Simulation summary

When SnGaSr2N in No. 11 is calculated with r²SCAN, the net magnetization is 0.00 μB/atom.

We ran r²SCAN on PdSi64 in No. 215 and found that its shear modulus is 63 GPa and its E-modulus is 156 GPa.

We ran r²SCAN on B_i in GaNi4Ge in No. 26 and found that its binding energy of a single interstitial B atom is -1.23 eV, its change in cell volume induced by one extra boron atom is 9.4 Å^3 and its change in total magnetic moment of the cell on adding one B atom is 0.00 μ_B.

When M-TaGdO4 is calculated with HSE06, the atomic volume is 12.6 Å³/atom. Measurements on TaGdO4 (P2/c) find a volume of 12.61 Å³/atom (diffraction).

When LaSe2 in No. 14 is calculated with G0W0 from r2SCAN (with r2SCAN's spin-orbit coupling added), the minimum vertical band gap from one-shot GW with spin-orbit coupling is 1.47 eV and the calculated energy of the minimum direct gap above Eg in G₀W₀ with SO coupling is 0.64 eV.

When K2P in No. 166 is calculated with r²SCAN, the atomic volume is 31.1 Å³/atom.

We ran r²SCAN on Pd2S3 in Pmmn and found that its D_calc is 4.59 g/cm^3, its energy relative to the most stable decomposition products is 62 meV per atom and its cohesive energy (E_coh) is 3.74 eV atom⁻¹.

When the (1 1 4) facet of Al2Ga2Ce in No. 139 is calculated with r²SCAN, the surface energy γ is 0.90 J/m^2.

We ran the study of adsorption in HSE06 (starting from r2SCAN's structures) on the (0 0 1) facet of epsilon1-Cu3Ge in No. 59 and found that its E_ads(S) from HSE06 is -0.54 eV.

When Ti on Bi's site in Bi4Te3Se3 in R3m is calculated with the study of a defect in HSE06 (with r2SCAN+rVV10's lattice and size correction), the HSE06 donor ionization energy is 0.35 eV and the HSE06 depth of the defect's deepest level from the nearer band edge is 0.30 eV.

When the (21-30) facet of SnNi in No. 194 (spin-restricted) is calculated with r²SCAN, the surface energy γ is 1.35 J/m^2.

When Ga2GeSiSb2 in P3m1 is calculated with r2SCAN+rVV10, the D_calc is 5.14 g/cm^3, the energy relative to the most stable decomposition products is 114 meV per atom, the cohesive energy (E_coh) is 3.45 eV atom⁻¹ and the DOS at the Fermi level is 0.04 per eV per atom.